DFT results

compound	symmetry	case	theory	remark	result	experiment
BiSbSe3	-	Ti_Bi center in a sheet, on 1 of 4 sublattice sites	LAK	doubtful	ionization potential 4.64 eV	-
GeSi7(010) slab	Cmm2	film thickness: 9.5 Å, termination: H	DFT-PBEsol	-	computed band gap 0.65 eV	-
barium phosphide (Ba3P4)	Fdd2	(010) surface plane, 13.8-Å-thick slab	PBE+D4	doubtful: it includes the strain energy of another functional's geometry	surface energy 0.58 J/m²	-
Mg2Zn3O5	C2/m	Cl substituting for O (site 1 of 3), 1 in 15	DFT-PBEsol	doubtful: it includes the strain energy of another functional's geometry	substitution energy 4.33 eV	-
HfZrCN	R3m	neutral V_N center, 28-atom host supercell	DFT-r2SCAN	-	density of states within about 0.4 eV of the Fermi level 0.220 states/eV per atom	-
lanthanum aluminum germanide	I41md	-	DFT-PBE	-	energy of formation -0.72 eV per atom	-
D0a NbNi3(100) slab	-	8.5-Å-thick slab	DFT (LDA)	doubtful: it includes the strain energy of another functional's geometry	surface energy 2.83 J/m²	-
Bi2Te2Se	R-3m	2D sheet, 2 layers thick	HSE06@PBE	-	computed smallest direct gap 0.813 eV	Bi2Te2Se (R-3m): band gap 0.3 eV (n-type)
δ-tungsten mononitride	P-6m2	-	SevenNet-l3i5 (machine-learned potential)	-	volume 10.4 Å³ per atom	volume 10.23 Å³/atom (diffraction)
ZrSiN2O	Cm	-	DFT (LDA)	-	computed band gap 2.71 eV	-
intermetallic Li3Al2	R-3m	-	PET-OMat-S (machine-learned potential)	-	volume 16.1 Å³ per atom	-
WC-type niobium(III) nitride	P-6m2	-	SevenNet-l3i5 (machine-learned potential)	-	volume 11.1 Å³ per atom	volume 10.44 Å³/atom (diffraction)